First-principles data

## ZrMnAl (Amm2)
the RPA on formation and cohesion (on r2SCAN's orbitals) results
cohesive energy by the RPA: 4.24 eV per atom

## P2-sodium cobalt oxide (#194)
the RPA on formation and cohesion (on r2SCAN's orbitals) results
cohesive energy by the RPA: 4.07 eV per atom

## orthorhombic B₂Ru₂Y (#70)
the RPA on formation and cohesion (on r2SCAN's orbitals) results
cohesive energy by the RPA: 6.25 eV per atom
formation energy by the RPA: -0.53 eV per atom

## LiPbF5 (C2/c)
the RPA on formation and cohesion (on r2SCAN's orbitals) results
cohesive energy by the RPA: 3.41 eV per atom
formation energy by the RPA: -2.26 eV per atom

## urea (CH₄ON₂) (#113)
the RPA on formation and cohesion (on r2SCAN's orbitals) results
cohesive energy by the RPA: 4.01 eV per atom
formation energy by the RPA: -0.46 eV per atom
experimental value: formation enthalpy -333.4 kJ/mol (298.15 K, oxygen-bomb combustion calorimetry)

## spinel zinc indate (#227)
the RPA on formation and cohesion (on r2SCAN's orbitals) results
cohesive energy by the RPA: 4.07 eV per atom

## Mg2AgIn8 (P4/mmm)
the RPA on formation and cohesion (on r2SCAN's orbitals) results
cohesive energy by the RPA: 2.30 eV per atom

## CsCl-type lead(II) sulfide
the RPA on formation and cohesion (on r2SCAN's orbitals) results
cohesive energy by the RPA: 3.28 eV per atom
formation energy by the RPA: -0.41 eV per atom
experimental value: PbS (Fm-3m): cohesive energy 574.2 kJ/mol, or 2.976 eV per atom (standard enthalpy of atomisation at 298 K); PbS (galena, Fm-3m): formation enthalpy -24 kcal/mol, or -0.52 eV/atom (298 K)

## triclinic CuF₆Pb (#2)
the RPA on formation and cohesion (on r2SCAN's orbitals) results
cohesive energy by the RPA: 3.15 eV per atom
formation energy by the RPA: -1.83 eV per atom

## monoclinic B₅Ca₂Ru₃ (#5)
the RPA on formation and cohesion (on r2SCAN's orbitals) results
cohesive energy by the RPA: 5.43 eV per atom
formation energy by the RPA: -0.35 eV per atom

## orthorhombic NTi₃Zn (#63)
the RPA on formation and cohesion (on r2SCAN's orbitals) results
cohesive energy by the RPA: 4.83 eV per atom

## monoclinic CaGeHfO₅ (#15)
the RPA on formation and cohesion (on r2SCAN's orbitals) results
cohesive energy by the RPA: 6.04 eV per atom
formation energy by the RPA: -3.04 eV per atom